Simulation summary

| Formula | Space group | Method | Volume [Å³/atom] | experimental value |
|---|---|---|---|---|
| rhombohedral Ge1 Rh3 Tm2 | R-3m | r2SCAN | 17 | - |
| TeO2 | P41212 | r2SCAN+rVV10 | 19 | TeO2 (P212121): volume 15.23 Å³/atom (diffraction) |
| monoclinic Bi1 Mg1 O5 P1 | P2_1/c | r2SCAN | 13 | - |
| orthorhombic Bi4 In1 Ni2 Pb2 | Pmn2_1 | r2SCAN | 28 | - |
| orthorhombic Al1 Ba4 Cu7 O6 Sc2 | Imm2 | r2SCAN | 17 | - |
| monoclinic Ca4 Cu3 Ga1 | Pm | r2SCAN | 24 | - |
| orthorhombic Mg4 S1 Se3 | Cmmm | r2SCAN+rVV10 | 20 | - |
| Sc3SbTe2 | Immm | r2SCAN+rVV10 | 25 | - |